1. NiP2V in P6_3/mmc: DFT-LDA average volume per atom 12.3 Å³ per atom
2. MgSe3Zn2 in P6_3mc: r2SCAN meta-GGA frequency of the lowest Γ-point optical mode (negative values denote imaginary frequencies) 27.52 cm^-1, κl,avg (300 K) 12.08 W/(m·K), basal-plane (⊥ c) lattice thermal conductivity at room temperature 13.47 W/(m·K), direction-averaged lattice contribution to the thermal conductivity at room temperature with every element isotopically pure 12.80 W/(m·K) [experimental value: MgSe3Zn2 (alloy, P63mc): thermal conductivity 2.287 W/(m K) (295 K, photopyroelectric calorimetry)]
3. VPtO4 in I41md: MACE-MPA-0 (machine-learned potential) (remark: not the ground state) GH 78.52 GPa, E_Hill 210.4 GPa, Hill-averaged Poisson ratio 0.340, polycrystalline longitudinal sound velocity 6.391 km/s, transverse elastic wave velocity in the polycrystal 3.149 km/s, θD from elastic constants 475.7 K
4. AsS2Y in Cm: DFT-LDA (remark: doubtful: it includes the strain energy of another functional's geometry) heat of formation -1.36 eV atom⁻¹
5. ordered Sn0.5Ge0.25Si0.25 in I-42d: GFN1-xTB (tight binding) average volume per atom 27.9 Å³ per atom
6. AlAsSeSi in P3m1: DFT-LDA (remark: doubtful) ε(0) 10.4
7. OSb2Sr4 in I4mm: WC conduction-band effective mass 0.20 m_0
8. AlNaSe2 in R-3m: GGA-PBEsol heat of formation -1.01 eV atom⁻¹
9. zircon-type titanium orthosilicate: HSE06+BSE Eb^exc of the direct-exciton ground state 0.464 eV, E_opt (first bright exciton) 4.044 eV, refractive index n at 589 nm with electron-hole interaction 2.383
10. Ag3Br6Lu in R3: r2SCAN meta-GGA average volume per atom 28.2 Å³ per atom
11. AgNiZn2 in P4/mmm: SOGGA D(E) averaged from about 0.2 eV below to about 0.2 eV above EF 0.449 states/eV per atom, mean Fermi speed 6.467 10⁵ m/s
12. Al3Pd2Sn in Pn-3m: GGA-PBEsol bulk modulus K 117 GPa
13. La2MgY in P4mm: r2SCAN meta-GGA heat of formation -0.04 eV atom⁻¹
14. Pd3Ti4V in P4/mmm: HSE06 hybrid DFT theoretical bandgap energy 0.00 eV
15. Cu4KNb2S8Tl in Pm, -2% biaxial strain in the (100) plane: DD-RSH-CAM+SOC theoretical bandgap energy 2.88 eV
16. ZnTlAlSe3Te in P1: WC conduction-band effective mass 0.10 m_0